Calculated properties

## Cu1 F5 Zn1 in C2/m, monoclinic, at the lattice parameters of CuHgF5
DFT (r2SCAN) results
theoretical E_g: 0.00 eV

## Mo2 N1 W1 in P63/mmc, hexagonal
PET-OMat-S (machine-learned potential) results
remark: without LO-TO splitting
highest optical phonon frequency at Γ: 543 cm-1

## γ-nitrogen, 1 GPa
DFT (LDA) results
m_e*: 1.14 mₑ

## Ca2Cu5Al2 in P4/mmm
hybrid DFT (HSE06) results
remark: doubtful
average DOS within approximately ±0.2 eV of the Fermi level: 0.319 states/eV per atom

## Ag3ClI2 in Imm2
MACE-MPA-0 (machine-learned potential) results
lowest q = 0 optical phonon frequency ν_opt (minus sign if imaginary): 26.53 cm-1

## Hf1 Pd4 Pt2 Zr1 in P4/mmm, tetragonal, (110)-plane biaxial strain: +0.8%
DFT (PBEsol) results
E_strain: 1.893 meV per atom
average in-plane normal stress (+ tensile, − compressive): 2.406 GPa

## InGa2Al3As6 in P3m1, -1.6% uniaxial strain along [11-20]
AK13 results
hole conductivity effective mass (directional harmonic mean): 0.376 mₑ

## F4 O5 Pb3 Ti2 in I4/mmm, tetragonal
DFT (PBEsol) results
theoretical E_g: 1.73 eV

## Al4 Co1 Ge2 Sc2 in I4/mmm, tetragonal
PBEsol+DMFT results
theoretical E_g: 0.00 eV

## nine-layer rhombohedral barium ruthenate, uniaxial [1-100] strain of -0.75%
DFT (PBEsol) results
cell volume per atom: 13.4 A^3/atom
experimental value: unstrained BaRuO3 (R-3m): volume 13.78 Å³/atom (diffraction)

## Hf2 Se3 Ta1 Te3 in P3m1, trigonal
DFT (r2SCAN) results
remark: doubtful: it includes the strain energy of another functional's geometry
ΔH_f: -1.03 eV per atom

## Hf6VSb2 in P-62m
DFT (PBEsol) results
cell volume per atom: 20.6 A^3/atom

## Au1 Ga1 Pd1 Pt1 in P4mm, tetragonal
PET-OMAD-S (machine-learned potential) results
lowest q = 0 optical phonon frequency ν_opt (minus sign if imaginary): 73.07 cm-1

## Hg4 S4 Se1 Zn1 in P1, triclinic
hybrid DFT (HSE06) results
theoretical E_g: 0.72 eV

## dicalcium ruthenate (Ca2RuO4) in Cmce, orthorhombic, 8 GPa
MN15-L results
net magnetization: 0.29 Bohr magnetons per atom

## Cr1 N4 V3 in R-3m, rhombohedral
SevenNet-l3i5 (machine-learned potential) results
remark: without LO-TO splitting
highest optical phonon frequency at Γ: 567 cm-1